Simulation summary

With LDA (VWN), we obtain for FeSi-type ruthenium monosilicide [P213, #198] (under uniaxial strain of +1% in the [110] direction, other dimensions fixed) a calculated band gap of 0.19 eV. In experiments on unstrained RuSi (P213), the band gap is 0.26 eV (electrical transport). Calculations on BaPd2Au [R-3m] with HSE06 yield a calculated band gap of 0.00 eV. With GGA-PBEsol, we obtain for MgZrTeO6 [P312, #149] ((11-20) in-plane biaxial strain of +3%, no out-of-plane cell relaxation) a calculated band gap of 2.15 eV. With HSE06, we obtain for In5AsSb4 [I-4m2, #119] (in the unit cell of Ga5AsSb4) a calculated band gap of 1.10 eV. With PBEsol+D3(BJ), we obtain for Zn3Pb2SiP6 [C2, #5] a calculated band gap of 0.00 eV. Calculations on RbCuS [P63/mmc] with vdW-DF2 yield a calculated band gap of 0.18 eV. Calculations on Zn4S2SeTe [R3m, #160] with HSE06 yield a calculated band gap of 0.00 eV. Calculations on intermetallic Ta3In [P4/mmm, #123] with LDA yield a calculated band gap of 0.00 eV. With TASK, we obtain for Li3CeBi2 [P-3m1] a calculated band gap of 0.00 eV. Calculations on intermetallic SrPd2Al [Pmmn, #59] with HSE06 yield a calculated band gap of 0.00 eV. Calculations on InGa [P4/mmm] (on the lattice of InSn) with WC yield a calculated band gap of 0.00 eV. With ωB97X, we obtain for intermetallic BaCa2Bi2 [P-3m1, #164] a calculated band gap of 5.33 eV. With HSE03, we obtain for Sn2GePb5 [Cmm2, #35] ((001) plane strained biaxially by +1%) a calculated band gap of 0.00 eV. With LDA, we obtain for intermetallic Mo2PtRh [I4/mmm, #139] a calculated band gap of 0.00 eV. Calculations on intermetallic FeCo2Zn [Fm-3m, #225] with GGA-PBEsol yield a calculated band gap of 0.00 eV. With rSCAN, we obtain for alpha-elemental tin a calculated band gap of 0.00 eV. In the lab, it shows a band gap of 0.0 eV (α (gray tin), zero-gap). With HSE06, we obtain for hcp iridium [P63/mmc, #194] ((11-20) in-plane biaxial strain of +3.6%, no out-of-plane cell relaxation) a calculated band gap of 0.00 eV. Experiment gives unstrained Ir (phase not stated) a band gap of 0 eV (metallic, no gap). With r²SCAN, we obtain for Mg2STe [R3m] a calculated band gap of 2.07 eV. With HSE06, we obtain for intermetallic RhPt2Sn2 [P-3m1, #164] (in the unit cell of RhPt2Ga2) a calculated band gap of 0.00 eV. With SG4, we obtain for intermetallic Ti2Rh [I4/mmm, #139] a calculated band gap of 0.00 eV. Experiment gives Ti2Rh (phase not stated) a band gap of 0 eV (a metal, no gap). Calculations on Cd2HgZnTe4 (cadmium mercury zinc telluride) [R3m, #160] with LDA yield a calculated band gap of 0.34 eV. Calculations on Cu2GaAlO4 (copper gallium aluminum oxide) [P-3m1, #164] (P = 12 GPa) with HSE06 yield a calculated band gap of 3.16 eV. Experiment gives CuAl0.5Ga0.5O2 (alloy, R-3m) at ambient pressure a band gap of 2.84 eV (optical absorption). Calculations on Mg4GeTe3S2 [Cm, #8] (in the unit cell of Mg4GeSe3S2) with HSE12s yield a calculated band gap of 0.65 eV. Calculations on SrCdAl4 [Cmmm] with HISS yield a calculated band gap of 0.00 eV. Calculations on La4N2S3 [C2/c, #15] (uniaxial strain ε = -1.5% along [010]) with PBEsol+D3(BJ) yield a calculated band gap of 1.68 eV. With HSE06, we obtain for intermetallic NbPt2Ag [P4/mmm, #123] a calculated band gap of 0.00 eV. With DD-r2SCANH, we obtain for GaAlN2 (gallium aluminum nitride) [R3m, #160] ((0001) in-plane biaxial strain of +3.6%, no out-of-plane cell relaxation) a calculated band gap of 3.87 eV. Calculations on Zr2Ge [I4/mcm] with TM yield a calculated band gap of 0.00 eV. With HISS+SOC, we obtain for intermetallic HfNiCuIn [F-43m, #216] ((001) plane strained biaxially by -1%) a calculated band gap of 0.00 eV. Calculations on Zr4Ta4Se3S [I4mm, #107] (in the unit cell of Ti4Ta4Se3S) with optB88-vdW yield a calculated band gap of 0.00 eV. Calculations on Y2PtTe [R-3m] with HSE06 yield a calculated band gap of 0.00 eV. With WC, we obtain for ZnHgGe2O6 [R3, #146] a calculated band gap of 0.66 eV.